Calculated properties

- ordered In0.5Ga0.25Al0.25P0.75Sb0.25 (space group Cm), +1% biaxial strain parallel to (001): DFT-r2SCAN cell volume per atom 25 A^3/atom
- Cd6Zn2SSe7 (space group P3m1), +3% biaxial strain in the (0001) plane: DFT-HSE06 cell volume per atom 28 A^3/atom
- Mg2PtPd (space group P4/mmm): PET-OMat-S (machine-learned potential) cell volume per atom 16 A^3/atom
- Sn5GeAs6 (space group Cm): MACE-MPA-0+D3(BJ) (machine-learned potential) cell volume per atom 27 A^3/atom
- ZnTe (space group F-43m), +0.75% biaxial strain parallel to (111): Stillinger-Weber (force field) cell volume per atom 29 A^3/atom [expt.: unstrained ZnTe (F-43m): volume 28.22 Å³/atom (diffraction)]
- NaCuGaBO4 (space group I-4): MACE-MPA-0 (machine-learned potential) cell volume per atom 10 A^3/atom
- ScAuGe (space group F-43m): PET-OMAD-S (machine-learned potential) cell volume per atom 20 A^3/atom [expt.: ScAuGe (P63mc): volume 18.34 Å³/atom (diffraction)]
- MoSi2-type FeAl2 (space group I4/mmm): DFT (LDA) cell volume per atom 12 A^3/atom
- Pb3O4 (space group P21/c): DFT (LDA) cell volume per atom 17 A^3/atom [expt.: Pb3O4 (Pbam): volume 18.19 Å³/atom (180 K, diffraction)]
- ZrIr2Zn (space group P4/mmm), -0.75% biaxial strain in the (110) plane: DFT-r2SCAN cell volume per atom 15 A^3/atom
- CsRb2TaPo4 (space group I-42m): optB88-vdW cell volume per atom 47 A^3/atom
- ZrTi5 (space group Cmmm): DFT-PBEsol cell volume per atom 17 A^3/atom